First-principles data

At the r2SCAN+rVV10 level, GeBi4Te7 (P-3m1) (under biaxial strain of -2% in the (0001) plane) shows a perpendicular strain ε_⊥ along the (0001) normal of 2.169 %.
According to AM05, MnSrGe (P4/nmm) has a magnetic moment per atom of 0.7 μB/atom.
At the SOGGA level, RuCo2Ga (Fm-3m) (on the lattice of FeCo2Ga) shows a magnetic moment per atom of 0.9 μB/atom.
According to PBE0+SOC, Ag2CaS2 (P-3m1) has a theoretical band gap of 2.6 eV.
According to HSE, TiHf5S6 (P-62m) (under biaxial strain of +2% in the (0001) plane) has a minimum optical phonon frequency ω_min at the Γ point (imaginary modes negative) of 123.8 cm⁻¹.
At the EAM (force field) level, AlNiAgMg (F-43m) (remark: without LO-TO splitting) shows an ω_max(Γ) of 294 cm⁻¹.
At the r²SCAN level, GaLiSSe (I2_12_12_1) (under biaxial strain of -2% in the (010) plane) (remark: without LO-TO splitting) shows an ω_max(Γ) of 377 cm⁻¹.
According to r2SCAN+rVV10, Al2RhRu (Fm-3m) has an atomic volume of 13 Å^3/atom.
At the r²SCAN level, CuSiP2 (P-4m2) shows an electrical resistivity at 300 K of 26 uOhm cm.
At the r2SCAN-L level, Ag3ScMg4 (Im-3m) (remark: doubtful: the cell and its end members may not have kept one structure) shows a ΔH_mix relative to MgSc (Pm-3m) and MgAg (Pm-3m) of 112.0 meV atom⁻¹.
At the RS-DDH level, zinc-blende BP (F-43m) (+4.5% shear strain between [001] and [110]) shows a theoretical lowest direct band-gap energy E_dir of 3.537 eV. When BP (F-43m) is measured, the smallest direct gap is 4.25 eV (film, photo- and electroreflectance).
At the EAM (force field) level, PdPtTi6 (Pm-3) shows an atomic volume of 17 Å^3/atom.